| Compound | Symmetry | System | Functional | Remark | Result | experimental value |
|---|---|---|---|---|---|---|
| trigonal Ba4 Ga3 Si5 | P3m1 | - | GGA-PBEsol | - | bulk modulus 54 GPa | - |
| monoclinic Ag2 Be1 Se2 Sn1 Te2 | C2 | - | HSE | - | mean distance from Se to its nearest neighbour 2.237 Å; mean distance from Te to its nearest neighbour 2.454 Å | - |
| tetragonal Co1 Ni2 | I4/mmm | under biaxial strain of +0.5% in the (001) plane | optB88-vdW | - | volume 10.8 Å³/atom | - |
| trigonal Cd1 Mg1 O3 Zn1 | P$\bar{3}$m1 | ε = -3% along [0001], all other strain components zero | r²SCAN | without LO-TO splitting | highest zone-center phonon frequency 631 cm-1 | - |
| rhombohedral Ca1 La2 O6 Ti1 | R3 | at the lattice parameters of CaLa$_{2}$HfO$_{6}$ | revPBE0+SOC | - | computed smallest direct gap 5.938 eV | - |
| rhombohedral Ir1 La1 | R$\bar{3}$m | - | HSEsol | - | volume 29.8 Å³/atom | - |
| tetragonal In1 Pt2 Sc1 | I$\bar{4}$m2 | - | GGA-PBEsol | - | bulk modulus 164 GPa | - |
| tetragonal ordered ZnS$_{0.75}$Se$_{0.25}$ | I4/mmm | - | r²SCAN+SOC | - | formation energy -0.63 eV/atom | - |
| β-cristobalite SiO$_{2}$ | I$\bar{4}$2d | - | WC | - | computed smallest direct gap 5.873 eV | SiO2 (P42/mnm): optical gap 8.75 eV (single crystal, 290 K, optical absorption threshold) |
| rock salt InP | - | under biaxial strain of +0.5% in the (110) plane | DFT-LDA | - | volume 19.9 Å³/atom | unstrained InP (F-43m): volume 25.27 Å³/atom (diffraction) |
| Au3In | Pm-3m | - | vdW-DF | - | lowest optical phonon at the zone centre (negative if imaginary) 49.94 cm⁻¹ | - |
| Sr4MgO5 | I4/mmm | - | r²SCAN | - | mean electron effective mass 0.59 m_e | - |
| tetragonal C1 In2 Mg6 | P4/mmm | - | r²SCAN | - | formation energy -0.05 eV/atom | - |
| trigonal Al2 Ga2 N3 P1 | P3m1 | under biaxial strain of +0.8% in the (0001) plane | r²SCAN | - | lowest optical phonon at the zone centre (negative if imaginary) 79.86 cm⁻¹ | - |
| monoclinic ordered Mg$_{2}$In$_{0.5}$Ga$_{0.5}$BiN$_{4}$ | Pm | - | r²SCAN | - | volume 14.1 Å³/atom | - |
| tetragonal Cu2 Ge2 Sr1 | I4/mmm | - | GGA-PBEsol | - | density of states within about 0.2 eV of the Fermi level 0.315 states/eV per atom; Drude plasma energy (mean over directions) 5.871 eV; Drude plasma energy (in the basal plane) 5.315 eV; Drude plasma energy (along c) 6.850 eV; resistivity times mean free path, ρλ (mean over directions) 12.60 10⁻¹⁶ Ω m²; resistivity times mean free path, ρλ (in the basal plane) 14.56 10⁻¹⁶ Ω m² | - |